Calculated properties

Formula & Symmetry & System & Method & Remark & Result & observed \\
\hline
rhombohedral YSiO & R-3m & - & DFT-LDA & - & computed minimum direct band gap 0.981 eV & - \\
hexagonal Cu9InSn2 & P-6m2 & - & AM05 & - & formation enthalpy 0.34 eV/atom & - \\
tetragonal ordered LaSbO2I1.5Br0.5 & I4mm & - & HSE06+D3 & - & theoretical density 5.971 g/cc; nearest-neighbor distance averaged over all atoms 2.643 angstrom; a 5.614 angstrom; cell parameter along the c axis 18.46 angstrom; ⟨dNN⟩ (Sb site, 4-fold coordination) 2.273 angstrom & - \\
Ba2PbS3 & P-3m1 & - & r2SCAN meta-GGA & - & bulk elastic modulus 49 GPa & - \\
Sn3PbO8 & Pm & -1% biaxial strain in the (001) plane & r2SCAN meta-GGA & - & a 5.387 angstrom; b-axis lattice constant 3.342 angstrom; cell parameter along the c axis 8.047 angstrom; theoretical density 7.924 g/cc; nearest-neighbor distance averaged over all atoms 2.109 angstrom; shortest Sn–neighbor distance in the first coordination shell 2.065 angstrom & - \\
cubic TiPt7 & Fm-3m & - & optB86b-vdW & doubtful: it includes the strain energy of another functional's geometry & formation enthalpy -0.42 eV/atom & - \\
rhombohedral InGaCdO4 & R3m & - & DFT (PBEsol) & without LO-TO splitting & highest phonon wavenumber at q = 0 (without LO–TO splitting) 602 cm^-1 & - \\
orthorhombic ordered PbMg0.5Zn0.5S2 & Pmmm & - & SevenNet-0 (machine-learned potential) & - & lowest ω_opt(Γ) (< 0 if imaginary) -159.8 cm^-1 & - \\
tetragonal TaAg3 & P4/nmm & - & r2SCAN meta-GGA & - & volume per atom 17.4 Å³/atom & - \\
monoclinic LaYRe2CSi2 & Cm & - & SG4 & - & mean density of states in a window of roughly ±0.2 eV centred on EF 0.544 states/eV per atom & - \\
monoclinic C18H8N4O2 & C2/m & at 1 GPa & r2SCAN+D3(BJ) & doubtful & me* 1.36 m₀ & - \\
tetragonal Li2AlBSe4 & I-4 & - & OFR2 & - & formation enthalpy -0.86 eV/atom & - \\
In2AlPAs2 & P3m1 & - & optB88-vdW & - & computed minimum direct band gap 0.453 eV & - \\
orthorhombic FeGaZn & Pmmm & - & PBEsol+SOC & - & magnetic moment per atom 0.33 μB per atom & - \\
tetragonal WPt7 & I4/mmm & - & EAM (force field) & - & lowest ω_opt(Γ) (< 0 if imaginary) 66.23 cm^-1 & - \\
tetragonal TiAu4 & I4/m & +1.5% uniaxial deformation along [100] & MS-B86bl & - & mean density of states in a window of roughly ±0.2 eV centred on EF 0.571 states/eV per atom & - \\
hexagonal UFe3B2 & P6/mmm & under biaxial strain of +1.5% in the (0001) plane & SCAN+rVV10 & - & computed bandgap energy 0.00 eV & - \\
TiHfN2 & R-3m & at 6 GPa & r2SCAN meta-GGA & - & volume per atom 10.4 Å³/atom & - \\
monoclinic Zn2Ge3O8 & C2/m & - & DFT (PBEsol) & - & total (electronic + ionic) dielectric constant 11.6 & - \\
LiLuO2 & I41/amd & - & HSE06 hybrid DFT & - & computed bandgap energy 5.77 eV & - \\
orthorhombic ScSeCl & Pmmn & - & r2SCAN meta-GGA & doubtful: it includes the strain energy of another functional's geometry & formation enthalpy -2.19 eV/atom & - \\
triclinic C6H8Cl6Cu2N4 & P-1 & under biaxial strain of -1.6% in the (001) plane & r2SCAN+D3(BJ) & not the ground state & a 3.748 angstrom; b-axis lattice constant 9.000 angstrom; cell parameter along the c axis 10.79 angstrom; theoretical density 2.433 g/cc; nearest-neighbor distance averaged over all atoms 1.429 angstrom; shortest Cl–neighbor distance in the first coordination shell 2.046 angstrom & C6H8Cl6Cu2N4 (P-1): a = 3.878, b = 9.271, c = 10.716 Å (single crystal, 293 K, single-crystal X-ray diffraction, on the paper's own axes) \\
rhombohedral RbCl3 & R-3m & same cell size and shape as KCl3 & DFT (PBEsol) & doubtful & ⟨dNN⟩ (Rb site, 6-fold coordination) 3.158 angstrom & - \\
C5H10N2O6 & P21 & at 6 GPa & HSE06+D3(BJ) & - & computed bandgap energy 6.51 eV & - \\